Calculated properties

Compound, Symmetry, Case, Theory, Remark, Result, experiment
scandium niobate(010) surface, "C2/c, No. 15", 10.5 Å thick, r²SCAN, "doubtful: the cells may differ in a second way, such as a distortion that only some of them made, so their differences needn't come from the stated change", "computed direct gap Eg,dir 3.848 eV", "bulk ScNbO4 (monoclinic wolframite-type, P2/c): band gap 4.8 eV (powder, UV-vis diffuse reflectance)"
Rb2CdF4(001) surface, "I4/mmm, No. 139", 6.9 Å thick, sX-LDA, doubtful: it includes the strain energy of another functional's geometry, surface formation energy 0.27 J m-2, -
Ga2Al3N4P, "R3m, No. 160", -, GGA-PBEsol, doubtful: it relaxed to a cell whose proportions differ from the given one's by over 8%, density of states N(E) averaged over approximately EF ± 0.4 eV 0.095 states/eV per atom, -
ordered InP0.125As0.375Sb0.5, "Pmm2, No. 25", -, PET-OMat-S (machine-learned potential), -, ΔEf -0.15 eV per atom, -
MgV4AlC2, P-6m2, -, r²SCAN, -, ΔEf -0.47 eV per atom, -
Co2NiB, "I-4, No. 82", -, GGA-PBEsol, -, computed band gap 0.00 eV, -
Hf2Ti4BiSb, P-1, -, GGA-PBEsol, -, density of states N(E) averaged over approximately EF ± 0.4 eV 0.777 states/eV per atom; enthalpy of mixing ΔH_mix from the Cmcm end members HfTi2Sb and HfTi2Bi 4.309 meV per atom, -
MoPt5Cu4(101) surface, "P4/mmm, No. 123", 5.4 Å thick, GGA-PBEsol, -, density of states N(E) averaged over approximately EF ± 0.2 eV 0.919 states/eV per atom, -